First-principles data

| Crystal | Symmetry | Method | Result | lab value |
|---|---|---|---|---|
| Rh$_{3}$Cu-covered Ir(111) subjected to +0.3% strain at T = 180 °C | - | Our DFT code (PBE) | ε$_{d}$ -1.84 eV; lowest swap energy with the first subsurface layer -0.04 eV; C-O bond stretching frequency of CO in the on-top position 2022 1/cm; desorption temperature T$_{des}$ 587 K; degree of surface coverage by CO 0.75 ML | - |
| NdAl3C3 | P63/mmc | r2SCAN, with faces that a learned potential relaxed and DFT didn't | formation energy of a 5 nm nanoparticle from MLIP-relaxed slabs (no DFT relaxation) -0.086 eV per atom | - |
| TlCaF$_{3}$ | No. 221 | r²SCAN | heat of formation -3.26 eV per atom | - |
| H–Si(O)(O)–O–Si–CCH surface dimer (ε = −2%) | - | GGA-PBE | strain and steric energy 0.82 eV per dimer | - |
| LaIrSb | No. 62 | r²SCAN | volume per atom 23.4 A^3/atom | - |
| MgAl$_{2}$O$_{4}$ | No. 166 | r²SCAN | mass per unit volume 3.26 g/cc; cohesive energy per atom 5.98 eV per atom | MgAl2O4 (Fd-3m): cohesive energy 6.101 eV per atom; MgAl2O4 (spinel, Fd-3m): density 3.59 g/cm³ (specific gravity) |
| CuInSe$_{2}$ containing 10^17.2 Li atoms/cm³, grown at 600 °C, anion richness 0.4 (0 = anion-poor, 1 = anion-rich) and copper share 0.8 | - | VASP (PBEsol with hybrid band edges) | base-10 logarithm of the hole concentration per cm³ 4.294; log10(compensating charge concentration [cm^-3]) 19.23; solute supersaturation Δμ -0.793 eV | - |
| HgCdO2 | R-3m | r2SCAN+rVV10 | volume per atom 16.1 A^3/atom | HgCdO2 (C2/m): volume 15.04 Å³/atom (diffraction) |